Simulation summary

According to PET-OMat-S (machine-learned potential), orthorhombic MnFeCo2Ni4 in No. 25 (remark: without LO-TO splitting) has a highest-frequency Γ mode without LO–TO splitting of 281 cm-1.
At the DFT (LDA) level, α-titanium in No. 194 (uniaxial [0001] strain of +2.25%, laterally clamped) (remark: without LO-TO splitting) shows a highest-frequency Γ mode without LO–TO splitting of 185 cm-1.
At the PET-OMat-S (machine-learned potential) level, B1 scandium monosulfide (biaxially strained by +3% in the (111) plane) (remark: without LO-TO splitting) shows a highest-frequency Γ mode without LO–TO splitting of 291 cm-1.
At the MACE-MPA-0 (machine-learned potential) level, orthorhombic ZrSiO4 (zirconium silicate) in No. 65 (under an applied pressure of 3 GPa) (remark: without LO-TO splitting) shows a highest-frequency Γ mode without LO–TO splitting of 819 cm-1. Measurements on ZrSiO4 (zircon, tetragonal, I41/amd) at ambient pressure find a highest zone-centre phonon of 1008 cm⁻¹ (Raman spectroscopy).
According to DFT (LDA), a two-dimensional crystal of GeTe (germanium telluride) (remark: without LO-TO splitting) has a highest-frequency Γ mode without LO–TO splitting of 208 cm-1.
At the EAM (force field) level, tetragonal NiCuAl2 in No. 123 (remark: doubtful: it relaxed to a cell whose proportions differ from the given one's by over 8%; without LO-TO splitting) shows a highest-frequency Γ mode without LO–TO splitting of 288 cm-1.
According to DFT-PBE, cubic CoAl3 in No. 221 (-3% [111] uniaxial strain) (remark: without LO-TO splitting) has a highest-frequency Γ mode without LO–TO splitting of 426 cm-1.
According to SevenNet-l3i5 (machine-learned potential), monoclinic Mn3CuF8 in No. 10 (remark: without LO-TO splitting) has a highest-frequency Γ mode without LO–TO splitting of 381 cm-1.
At the DFT (LDA) level, rhombohedral ordered Ba0.5Sr0.5O in No. 166 (strained +2.25% in shear between [0001] and [11-20]) (remark: without LO-TO splitting) shows a highest-frequency Γ mode without LO–TO splitting of 415 cm-1.
At the DFT-PBE level, Li3VTe3S in R3m (remark: without LO-TO splitting) shows a highest-frequency Γ mode without LO–TO splitting of 472 cm-1.
According to DFT-PBE, B2 AlRu in No. 221 (-3% [111] uniaxial strain) (remark: without LO-TO splitting) has a highest-frequency Γ mode without LO–TO splitting of 356 cm-1.
At the MEAM (force field) level, hexagonal Ti3Al (trititanium aluminide) in No. 194 (strained +3.6% in shear between [0001] and [1-100]) (remark: without LO-TO splitting) shows a highest-frequency Γ mode without LO–TO splitting of 367 cm-1.
According to DFT-PBE, A15 Mo3Os in No. 223 (biaxially strained by +2.4% in the (001) plane) (remark: without LO-TO splitting) has a highest-frequency Γ mode without LO–TO splitting of 265 cm-1.
According to PET-MAD-S 1.6 (machine-learned potential), orthorhombic V2NbCN2 in No. 71 (remark: without LO-TO splitting) has a highest-frequency Γ mode without LO–TO splitting of 673 cm-1.
According to SevenNet-0 (machine-learned potential), orthorhombic Ta2CrC3 in No. 71 (remark: without LO-TO splitting) has a highest-frequency Γ mode without LO–TO splitting of 570 cm-1.
According to PBE+D3(BJ), trigonal In2Ga2SSe3 in No. 156 (-3% [11-20] uniaxial strain) (remark: without LO-TO splitting) has a highest-frequency Γ mode without LO–TO splitting of 300 cm-1.
According to PET-OMat-S (machine-learned potential), monoclinic Sb2Ga2PAs3 in No. 6 (remark: without LO-TO splitting) has a highest-frequency Γ mode without LO–TO splitting of 350 cm-1.
At the DFT-PBE level, Cd2HgTe3 in I-4m2 (remark: without LO-TO splitting) shows a highest-frequency Γ mode without LO–TO splitting of 152 cm-1.
According to DFT (LDA), rhombohedral ordered InSe0.5S0.5 in No. 160 (-0.75% [0001] uniaxial strain) (remark: without LO-TO splitting) has a highest-frequency Γ mode without LO–TO splitting of 270 cm-1.
At the MS2 level, rock salt indium arsenide (remark: without LO-TO splitting) shows a highest-frequency Γ mode without LO–TO splitting of 114 cm-1. When InAs (F-43m) is measured, the highest zone-centre phonon is 214.8 cm⁻¹.
At the optB88-vdW level, rhombohedral Ga2Se2Te in No. 160 (remark: without LO-TO splitting) shows a highest-frequency Γ mode without LO–TO splitting of 224 cm-1.
At the r²SCAN+D3(BJ) level, rock-salt SiC in Fm-3m (remark: without LO-TO splitting) shows a highest-frequency Γ mode without LO–TO splitting of 429 cm-1. As measured, SiC (3C (zinc blende), F-43m) has a highest zone-centre phonon of 797.5 cm⁻¹ (292 K, FTIR reflectance).
At the DFT-PBEsol level, a sheet of TaS2 (+1% biaxial strain in its plane) (remark: without LO-TO splitting) shows a highest-frequency Γ mode without LO–TO splitting of 390 cm-1.
At the GFN1-xTB (tight binding) level, α-tin in No. 227 (+0.8% [001] uniaxial strain) (remark: without LO-TO splitting) shows a highest-frequency Γ mode without LO–TO splitting of 215 cm-1. In the lab, Sn (diamond cubic (alpha-Sn), Fd-3m) shows a highest zone-centre phonon of 198 cm⁻¹ (film, 300 K, Raman spectroscopy).
At the PW91 level, tetragonal TiSiO4 (titanium orthosilicate) in No. 82 (remark: without LO-TO splitting) shows a highest-frequency Γ mode without LO–TO splitting of 1058 cm-1.
According to DFT-PBEsol, CdZnSeTe in P3m1 (+0.8% uniaxial strain along [11-20]) (remark: without LO-TO splitting) has a highest-frequency Γ mode without LO–TO splitting of 184 cm-1.
At the DFT (r2SCAN) level, NaCl-type barium oxide (under an applied pressure of 4 GPa) (remark: without LO-TO splitting) shows a highest-frequency Γ mode without LO–TO splitting of 145 cm-1. Measurements on BaO (Fm-3m) at ambient pressure find a highest zone-centre phonon of 146 cm⁻¹ (infrared TO mode).
According to MACE-MPA-0 (machine-learned potential), Cd2SbI in R-3m (remark: without LO-TO splitting) has a highest-frequency Γ mode without LO–TO splitting of 94 cm-1.
At the DFT-PBEsol level, rhombohedral Be3CdS3Se in No. 160 (cell parameters taken from Be3ZnS3Se) (remark: without LO-TO splitting) shows a highest-frequency Γ mode without LO–TO splitting of 663 cm-1.
According to PET-MAD-S 1.6 (machine-learned potential), trigonal Mg2BeZn3Te6 in No. 156 (remark: without LO-TO splitting) has a highest-frequency Γ mode without LO–TO splitting of 453 cm-1.
At the PET-MAD-S 1.6+D3(BJ) (machine-learned potential) level, trigonal In3GaSe3S in No. 156 (biaxially strained by -1.5% in the (0001) plane) (remark: without LO-TO splitting) shows a highest-frequency Γ mode without LO–TO splitting of 297 cm-1.
At the GFN1-xTB (tight binding) level, β1-trinickel silicide (biaxially strained by +1% in the (001) plane) (remark: without LO-TO splitting) shows a highest-frequency Γ mode without LO–TO splitting of 157 cm-1.